Computed values

orthorhombic Cd₄S₃Se (space group Amm2, orthorhombic), As at the Se position, 1-in-4 replacement
functional: GGA-PBE
lattice constant a: 4.207 Å
lattice constant b: 8.461 Å
lattice constant c: 12.13 Å
mean distance from the doped site to its 4 nearest neighbours: 2.624 Å
change in volume per atom: -0.037 %

rhombohedral Al₂GaInO₆ (space group R3, rhombohedral)
functional: GGA-PBEsol
remark: doubtful
hole mass (harmonic mean over directions): 1.899 m_e

PtInGa (space group F-43m), (110) surface, 8.8 Å film
functional: GGA-PBE
remark: doubtful
density of states within about 0.2 eV of the Fermi level: 0.431 states/eV per atom

tetragonal Co₃NiTa₈ (space group P422, tetragonal)
functional: PET-OMat-S (machine-learned potential)
shear modulus (Hill average): 68.28 GPa
Young's modulus (Hill average): 184.8 GPa
highest zone-centre vibration of the computed cell: 316.9 cm⁻¹
energy of mixing from Ta2Co and Ta2Ni in the I4/mcm structure: -0.545 meV/atom
Poisson's ratio (Hill average): 0.353
longitudinal speed of sound in a polycrystal: 4.485 km/s

Al3GaP4 (space group P-43m)
functional: GGA-PBE
hole mass (harmonic mean over directions): 0.312 m_e

orthorhombic Li₂NaO₂Rb (100) surface (space group Pmn2₁, orthorhombic), t_film = 5.2 Å
functional: GGA-PBE
computed band gap: 1.4 eV

SnSiGe2 (space group Pm), neutral Si interstitial, 24-atom cell, from the pure elements
functional: GGA-PBE
defect formation energy: 2.5 eV

orthorhombic barium titanate
functional: GGA-PBE
lattice constant a: 3.982 Å
lattice constant b: 5.807 Å
lattice constant c: 5.859 Å
measured: a = 3.99, b = 5.669, c = 5.682 Å (diffraction, on the paper's own axes)